Simulation summary

Task: estimate the SCAN result for europium telluride (Fm-3m) (remark: doubtful).
Answer: DOS near E_F (about ±0.2 eV) 0.411 states/eV per atom and spin polarization near the Fermi level 94.57 %

Task: estimate the DFT (PBEsol) result for HfZr2SiO8 (I-42m) (in the HfZr2TiO8 lattice).
Answer: mean distance to the closest neighbouring atom 1.903 angstrom and average distance from the Si site to its 4 nearest neighbors 1.683 angstrom

Q: What does SevenNet-l3i5 (machine-learned potential) give for Pb2MgS2Se (P-3m1) ((0001) in-plane biaxial strain of +1%) (remark: without LO-TO splitting)?
A: The highest-frequency Γ mode without LO–TO splitting is 233 1/cm.

Task: estimate the rev-vdW-DF2 result for AlB2P3 (Cmcm) (P = 6 GPa).
Answer: volume per atom 15.0 Å^3/atom

Task: estimate the HSE06@PBE result for ZnSiS3 (R3c) (+2% strain along [0001], no Poisson relaxation) (remark: doubtful: the step to a band edge, which was taken from another method's bands, may not hold here).
Answer: computed minimum direct energy gap 1.013 eV

Q: What does DFT (PBEsol) give for SnWO5 (I4mm) (P = 5 GPa)?
A: The ΔV/V is -4.327 %.

Task: estimate the DFT (PBEsol) result for Nb4WC5 (R-3m) (in the Zr4WC5 lattice).
Answer: mean distance to the closest neighbouring atom 2.285 angstrom and average distance from the Nb site to its 6 nearest neighbors 2.310 angstrom

Q: What does DFT (PBEsol) give for Al3As2Sb (P3m1) (applied [11-20]–[1-100] shear of +4.5%)?
A: The m_h* (harmonic average over directions) is 0.224 m₀, the strain energy per atom is 6.012 meV per atom and the tangential stress is 1.712 GPa.

Task: estimate the DFT (PBEsol) result for CrNbN2 (P-6m2) (ferromagnetic (10-11) planes stacked antiferromagnetically).
Answer: D_calc 7.657 g/cm³ and mean distance to the closest neighbouring atom 2.091 angstrom

Q: What does vdW-DF give for YPb2NbO6 (Amm2)?
A: The average electron effective mass is 0.46 m₀.

Q: What does DFT (PBE) give for Na4IrO4 (I4/m)?
A: The magnetic moment is 0.33 Bohr magnetons per atom.

Q: What does DFT (PBEsol) give for RbPb2I5 (I4/mcm) ((110) in-plane biaxial strain of +0.75%)?
A: The ε_zz (z normal to the (110) plane) is -0.321 %.

Q: What does DFT-LDA give for Pb2Si4CGe5 (P3m1)?
A: The volume per atom is 20.5 Å^3/atom.

Task: estimate the DFT-LDA result for a sheet of HfTaS2Te2.
Answer: DOS near E_F (about ±0.2 eV) 0.524 states/eV per atom

As measured, InS (Pnnm) has a band gap of 2.07 eV (β, orthorhombic, indirect).
Task: estimate the PBE0@PBE result for orthorhombic InS (Pnnm).
Answer: computed E_gap 2.14 eV

Task: estimate the DFT-LDA result for CrPS4 (C2/m) (remark: doubtful: it includes the strain energy of another functional's geometry).
Answer: formation energy from the elements -0.45 eV per atom

Q: What does DFT (PBEsol) give for NbWO5 (Amm2) ((001) in-plane biaxial strain of +2.4%)?
A: The computed E_gap is 0.00 eV.

Q: What does DFT (PBE) give for Ti6Co7Ga16 (Fm-3m)?
A: The volume per atom is 14.2 Å^3/atom.

Q: What does SevenNet-l3i5 (machine-learned potential) give for MnCo4Ni3 (P-4m2) (+2% uniaxial strain along [001])?
A: The volume per atom is 11.2 Å^3/atom.

Task: estimate the MACE-MPA-0+D3(BJ) (machine-learned potential) result for a two-dimensional crystal of BiSb3Se6.
Answer: formation energy from the elements -0.28 eV per atom

As measured, Fe3Sn (P63/mmc) has a saturation moment per atom of 1.7 μB (single crystal, 2 K, SQUID magnetometry).
Q: What does MS2 give for D019 Fe3Sn (P63/mmc) (spins ferromagnetic)?
A: The magnetic moment is 1.81 Bohr magnetons per atom.

Q: What does MACE-MPA-0 (machine-learned potential) give for HfZrTiN3 (P3m1) ((0001) in-plane biaxial strain of -0.8%)?
A: The strain energy per atom is 2.000 meV per atom and the mean biaxial stress (tension positive) is -3.604 GPa.

Q: What does DFT (PBEsol) give for cadmium sulfide (Fm-3m) (in the CdSe lattice)?
A: The mean distance to the closest neighbouring atom is 2.815 angstrom and the average distance from the S site to its 6 nearest neighbors is 2.815 angstrom.

Q: What does PET-OMat-S (machine-learned potential) give for BaAl2 (Fd-3m) (remark: without LO-TO splitting)?
A: The highest-frequency Γ mode without LO–TO splitting is 205 1/cm.